Calculated properties

At the GGA-PBEsol level, the rock salt YS (001) surface (10.9 Å thick film) shows a work function Φ of 2.49 eV.
Experiment gives Lu (P63/mmc) a work function of 3.14 eV (thermionic). According to GGA-PBE, the Lu (0001) surface in P6₃/mmc (16.4 Å thick film) has a work function Φ of 3.37 eV.
According to GGA-PBE, the ordered CoGe₀.₅Si₀.₅ (100) surface in P2₁ (13.6 Å thick film) has a work function Φ of 4.52 eV.
According to GGA-PBE, the (100) surface of niobium arsenide NbAs in I4₁md (5.2 Å thick film) has a work function Φ of 4.43 eV.
According to GGA-PBE, the ordered NbAs₀.₅P₀.₅ (100) surface in Imm2 (6.7 Å thick film) has a work function Φ of 4.57 eV.
At the PBEsol+D3(BJ) level, a 2D form of GeSSe in P3m1 (layer number N = 1) (remark: doubtful) shows a work function Φ of 5.50 eV.
According to GGA-PBEsol, the (100) surface of Ni₃AuIn₂ intermetallic in I4mm (3.9 Å thick film) has a work function Φ of 4.58 eV.
Experiment gives TaS2 (P63/mmc) a work function of 5.6 eV. According to DFT-LDA, a 2D form of 2H-TaS₂ in P6₃/mmc (3 ML) has a work function Φ of 6.21 eV.
In the lab, the (001) surface of Ta (Im-3m) shows a work function of 4.15 eV (single crystal, (001) face). According to GGA-PBE, the bcc Ta (001) surface (13.1 Å thick film) has a work function Φ of 3.81 eV.
According to DFT-LDA, a (101̄0) surface slab of niobium carbide Nb₂C (around 11 angstroms thick, outermost niobium swapped out for tantalum) has a work function Φ of 3.90 eV.
According to r²SCAN, the (100) surface of Be₃Ni intermetallic in I4/mmm (4.7 Å thick film) has a work function Φ of 4.66 eV.
According to DFT-LDA, a 2D form of GeSb₂Te₄ in R3m (2 ML) (remark: doubtful) has a work function Φ of 5.37 eV.
According to GGA-PBE, Pb substituting for Bi in a sheet of BiSbSeTe2 (1 in 4) has a work function Φ of 5.29 eV.
According to GGA-PBE, the B₃N₂As (100) surface in C2/m (16.2 Å thick film) has a work function Φ of 4.76 eV.
According to optB88-vdW, the (101̄0) surface of manganese iron telluride Mn₃FeTe₄ in P3̄m1 (3.5 Å thick film) has a work function Φ of 4.55 eV.
At the r2SCAN+SOC level, the (101) surface of PdPb₂ intermetallic in I4/mcm (4.5 Å thick film) shows a work function Φ of 4.12 eV.
In the lab, NbSe2 (P63/mmc) shows a work function of 5.9 eV. According to GGA-PBEsol, a sheet of NbSe2 in P63/mmc (3 layers) has a work function Φ of 5.62 eV.
According to GGA-PBEsol, the (100) surface of FeCo₂Ni intermetallic in I4̄m2 (5.2 Å thick film) has a work function Φ of 4.78 eV.
At the PW91 level, the ordered Ta₀.₅Nb₀.₅C (112̄0) surface in P6̄m2 (4.7 Å thick film) shows a work function Φ of 4.22 eV.
According to GGA-PBEsol, the (010) surface of platinum palladium silicide PtPdSi₂ in P2₁/m (3.6 Å thick film) has a work function Φ of 4.92 eV.
According to GGA-PBEsol, the alpha-PtTi (100) surface (6.9 Å thick film) has a work function Φ of 4.21 eV.
According to GGA-PBE, the (110) surface of gold cadmium antimonide AuCdSb in F4̄3m (4.7 Å thick film) has a work function Φ of 4.16 eV.
At the GGA-PBEsol level, the (010) surface of TaNbB2 in Amm2 (6.5 Å film) shows a work function Φ of 4.24 eV.
According to GGA-PBE, the AlInCO (112̄0) surface in P3m1 (6.8 Å thick film) (remark: doubtful) has a work function Φ of 4.57 eV.